Computed values

crystal, symmetry, system, theory, theoretical band-gap energy [eV], measured
Li2MnFeO4, P2, "+1.5% uniaxial strain along [010], other dimensions held", optB88-vdW, 0.00, -
MgLaYO4, I4mm, on the lattice of MgLaScO4, DFT-r2SCAN, 3.29, -
Heusler Rh2MnSn, Fm-3m, -, DFT-PBE, 0.00, -
Zn₂InGaO₅, P6₃/mmc, -, HSE06@PBE, 3.08, "band gap = 3.23 eV (powder, optical gap)"
Ga₂Al₂NSb₃, Pm, -, HSEsol, 0.00, -
alpha-beryllium diiodide, Ibam, -, GW (G0W0 from PBE), 5.62, -
hexagonal barium metatitanate, P6₃/mmc, "+2% [11̄00] uniaxial strain, lateral dimensions fixed", HSE06+D3(BJ)-ATM, 3.20, "unstrained BaTiO3 (perovskite, P4mm): band gap = 3.22 eV"
SiCl₃, C2/m, +4.5% [010]/[100] shear strain, r2SCAN+D3(BJ), 5.40, -